Calculated properties

tetragonal VMn2Ge (space group P4/mmm, #123), -2.4% biaxial strain in the (100) plane | MACE-MPA-0 (machine-learned potential) | ΔE vs. the undeformed cell 14.54 meV atom⁻¹ | average in-plane stress (tensile positive) -8.444 GPa
rhombohedral BaGe7P12 (space group R-3, #148) | DFT (PBEsol) | elastic-constant Debye temperature TD 347.8 K
Ir2CoPdSi2 (space group P3m1), -3% biaxial strain in the (0001) plane, other dimensions held | r²SCAN+rVV10 | magnetization M 0.2 μ_B/atom
Cr3C2 (space group P4/mbm), +1.5% biaxial strain in the (110) plane | rSCAN | D(E) averaged from about 0.2 eV below to about 0.2 eV above EF 0.916 states/eV per atom
orthorhombic ScAuSnS3 (space group Cmcm, #63) | DFT (PBEsol) | formation energy per atom -1.0 eV/atom
MgHg2STe2 (space group Cm), at 0.5 GPa | r2SCAN meta-GGA | cell volume per atom 31 Å^3/atom
monoclinic BeZnSiGeAs4 (space group C2, #5), C2 order | PBEsol+D3(BJ) (remark: doubtful: it includes the strain energy of another functional's geometry) | energy relative to the I-4 ordering -2.544 meV atom⁻¹
rhombohedral In2BiTe (space group R-3m, #166) | HSE06 hybrid DFT | cell volume per atom 30 Å^3/atom
NbW3S4Se4 (space group Imm2), +3% uniaxial strain along [001] | r²SCAN+D3(BJ) | D(E) averaged from about 0.4 eV below to about 0.4 eV above EF 0.291 states/eV per atom | ΔE vs. the undeformed cell 10.63 meV atom⁻¹ | σ (uniaxial, tension positive) 5.539 GPa
orthorhombic AgCNSe (space group Pnnm, #58) | HSE06 hybrid DFT | theoretical minimum direct band gap 3.106 eV
cubic ZnRhTe (space group F-43m, #216) | WC | cell volume per atom 19 Å^3/atom
orthorhombic TiAlO3 (space group Pnma, #62), +3% uniaxial strain along [010] | r2SCAN meta-GGA | magnetization M 0.2 μ_B/atom
monoclinic TiSi2O6 (space group C2, #5), +1.8% shear strain between [001] and [010] | DFT-LDA | directionally averaged hole effective mass (harmonic mean) 2.619 m0 | ΔE vs. the undeformed cell 0.183 meV atom⁻¹ | shearing stress (τ) 0.262 GPa
orthorhombic HfO2 (space group Pmn2_1, #31) | DFT-LDA | cell volume per atom 11 Å^3/atom [observed: HfO2 (P21/c): volume = 11.53 Å³/atom (diffraction)]
orthorhombic Pt3Ir2PdNi6 (space group Pmm2, #25) | DFT (PBEsol) | D(E) averaged from about 0.4 eV below to about 0.4 eV above EF 1.500 states/eV per atom | spin polarisation in the vicinity of the Fermi level -27.06 % | maximum atom-resolved spin moment 0.735 μ_B
trigonal Pt2PdFe3 (space group P3m1, #156) | DFT (PBEsol) | D(E) averaged from about 0.2 eV below to about 0.2 eV above EF 0.992 states/eV per atom | spin polarisation in the vicinity of the Fermi level -57.79 % | maximum atom-resolved spin moment 2.969 μ_B
tetragonal Pd2CoIn (space group P4/mmm, #123) | MS1 | formation energy per atom -0.4 eV/atom
trigonal BaBiSbO6 (space group P312, #149), on the lattice of BaBiAsO6 | mTASK | theoretical minimum direct band gap 3.727 eV
hexagonal PdS (space group P6_3/mmc, #194), +1% biaxial strain in the (0001) plane | DFT (PBEsol) (remark: doubtful) | ⟨vF⟩ 3.650 10⁵ m/s
cubic Ca6Cr2O (space group Fm-3m, #225) | PET-OMat-S (machine-learned potential) (remark: not the ground state; without LO-TO splitting) | top zone-centre optical mode 257 cm⁻¹
Mg2ZrCrN4 (space group P2/m) | PET-OMat-S (machine-learned potential) | cell volume per atom 10 Å^3/atom
rhombohedral NpCo2 (space group R-3m, #166) | PBEsol+SOC | theoretical E_gap 0.0 eV
rhombohedral Ga4BP5 (space group R3m, #160), at 6 GPa | HSE06 hybrid DFT | cell length a 3.666 Å | c 45.38 Å | density ρ 4.192 g/cm³ | nearest-neighbor distance averaged over all atoms 2.202 Å | minimum distance from Ga to its nearest neighbors 2.279 Å | longest Ga bond length in the first coordination shell 2.316 Å
PtCu3Al6 (space group P3m1) | PBEsol+SOC | D(E) averaged from about 0.2 eV below to about 0.2 eV above EF 0.285 states/eV per atom